Calculated properties

According to r2SCAN+rVV10, Ca₂PdGa₃Al₄ (space group P4̄m2) has a density of states within about 0.2 eV of the Fermi energy of 0.293 states/eV per atom.

At the LDA level, Sc₉Al₃N₂ (space group P3̄m1) (at 4 GPa) (remark: doubtful: the average over energy may be far from the value at the Fermi level itself, and can even change the other way) shows a density of states within about 0.4 eV of the Fermi energy of 0.752 states/eV per atom.

According to r2SCAN, SrAuO₂ (space group C2/m) has a calculated bandgap energy of 1.8 eV.

At the r2SCAN+D3(BJ) level, C₂H₆N₁₀O₂ (space group P1̄) (+2% biaxial strain in the (001) plane) (remark: doubtful) shows a me* of 4.31 m₀.

According to r2SCAN, CoPd₃ (space group Pmmn) has a magnetic moment of 0.8 μB/atom. Experimentally, CoPd3 (phase not stated) has a saturation moment per atom of 0.84 μB.

At the PET-OMat-S (machine-learned potential) level, RbKCuP (space group P2₁/m) shows a Hill shear modulus of 10.61 GPa, an isotropic Young's modulus in the Voigt–Reuss–Hill (VRH) scheme of 27.12 GPa, a Poisson's ratio νH in the Hill approximation of 0.278, a longitudinal wave velocity of the polycrystalline aggregate of 3.286 km s⁻¹, a vt (polycrystal) of 1.821 km s⁻¹ and a Debye temperature from elastic constants of 197.9 K.

According to SevenNet-0 (machine-learned potential), La₂NiAgGe₄ (space group Amm2) has a formation enthalpy of -0.7 eV per atom.

According to r2SCAN, Pt₃Pd₄ (space group R3) has a volumetric mass density of 15.94 g/cm³, a mean nearest-neighbor separation of 2.752 Å, a lattice parameter a of 7.336 Å, a lattice constant c of 6.777 Å and an average distance from the Pd site to its 12 nearest neighbors of 2.773 Å.

According to r2SCAN+rVV10, Ti₂Se₃ (space group R3̄m) (+1% uniaxial strain along [11-20]) has a lattice constant c of 26.98 Å, a volumetric mass density of 5.361 g/cm³, a mean nearest-neighbor separation of 2.558 Å, a shortest Ti nearest-neighbour distance of 2.548 Å, a first-shell Ti bond distance (max.) of 2.603 Å and a mean strain normal to the load axis of -0.274 %.

According to HSE06, MgBeCd₄S₆ (space group Cm) (on the lattice of MgBeHg4S6) has a calculated bandgap energy of 2.9 eV.

According to DSH, Na2SeS (space group P63mc) (+0.8% biaxial strain in the (10-10) plane) has a calculated bandgap energy of 2.5 eV.

At the PET-MAD-S 1.6+D3(BJ) (machine-learned potential) level, ScHSSe (space group Cmc2₁) shows a wavenumber of the lowest-lying optical phonon at the Brillouin zone centre (negative if imaginary) of 68.91 cm-1.

According to HSE06, RbAsF4 (space group C2) has a calculated bandgap energy of 6.2 eV.

At the r2SCAN level, Ti₃Ru₃IrPt₂Sn₃ (space group Imm2) (+2.25% uniaxial strain along [100]) shows an average volume per atom of 16 Å^3/atom.

At the MACE-MPA-0 (machine-learned potential) level, Zr4Co4AlSn (space group C2/m) shows a wavenumber of the lowest-lying optical phonon at the Brillouin zone centre (negative if imaginary) of 73.20 cm-1.

According to PET-OMat-S (machine-learned potential), Sn2SeS3 (space group Pmc21) has an average volume per atom of 24 Å^3/atom.

At the HSE06+D3 level, C₅H₅ClIN (space group P2₁/m) (-0.75% uniaxial strain along [001]) shows a first-shell N bond distance (max.) of 1.047 Å.

At the HSE06+D3 level, C18H10Cl2O2S2 (space group P-1) (+0.75% uniaxial strain along [100]) shows a lattice parameter a of 3.971 Å, a unit-cell edge length b of 8.841 Å, a lattice constant c of 11.19 Å, a volumetric mass density of 1.673 g/cm³, a mean nearest-neighbor separation of 1.264 Å and a shortest O nearest-neighbour distance of 1.224 Å. Experimentally, C18H10Cl2O2S2 (P-1) has a = 3.861, b = 8.825, c = 11.232 Å (single crystal, 130 K, single-crystal X-ray diffraction, on the paper's own axes).

According to PBEsol, NaAgO₂ (space group Cmcm) has a me* of 0.72 m₀.

According to HSE06, CsHgN₃O₆ (space group R3) (-4.5% biaxial strain in the (0001) plane) (remark: doubtful) has a hole effective mass (harmonic mean over directions) of 1.203 m₀.

According to OFR2, GaSiP (space group R3m) has an average volume per atom of 20 Å^3/atom.

At the r2SCAN+rVV10 level, SnGeSTe (space group Pm) (+1.5% uniaxial strain along [010]) shows a calculated Eg (direct) of 0.784 eV.

At the PBEsol level, Bi₂CF₂ (space group P3̄m1) shows a Hill shear modulus of 30.88 GPa, an isotropic Young's modulus in the Voigt–Reuss–Hill (VRH) scheme of 80.26 GPa, an elastic constant C11 of 138.8 GPa, an elastic constant C12 of 77.70 GPa, an elastic constant C13 of 47.70 GPa and an elastic constant C33 of 59.46 GPa.

At the r2SCAN level, SrPbO₃ (space group I4/mcm) shows a formation enthalpy of -1.9 eV per atom. In the lab, SrPbO3 (Pnma) shows a formation enthalpy of -949.4 kJ/mol (powder, 298.15 K, isoperibol solution calorimetry in 6M HCl).

At the HSE06+D3(BJ) level, C6H5FN2 (space group P-1) (at 3 GPa) (remark: doubtful) shows a me* of 4.19 m₀.

At the PBEsol level, LiLa2RuO6 (space group C2/m) (-3.6% biaxial strain in the (001) plane) shows a magnetic moment of 0.3 μB/atom.

At the GFN1-xTB (tight binding) level, Ti₆O (space group P3̄1m) (+1% uniaxial strain along [0001]) shows an energy relative to the unstrained structure of 1.214 meV/atom and a uniaxial stress (+ tensile, − compressive) of 1.738 GPa.

At the r2SCAN+rVV10 level, ZrHf3Se8 (space group R-3m) shows a hole effective mass (harmonic mean over directions) of 0.277 m₀.

According to r2SCAN, AlTaNi₂ (space group P4/mmm) has a density of states within about 0.2 eV of the Fermi energy of 0.669 states/eV per atom.

According to rev-vdW-DF2, ScMn₂Ga₄ (space group I4/mmm) has a density of states within about 0.2 eV of the Fermi energy of 0.627 states/eV per atom, a spin polarization near EF of 0.18 % and a maximum local spin moment of 2.357 μB.

According to r2SCAN+rVV10, Ge2TeSe6 (space group C2/m) has an average distance from the Ge site to its 6 nearest neighbors of 2.580 Å.

At the MACE-MPA-0 (machine-learned potential) level, EuPtGe3 (space group I4mm) (+1.5% shear strain between [100] and [001]) shows an energy relative to the unstrained structure of 0.567 meV/atom and a tangential stress of 0.586 GPa.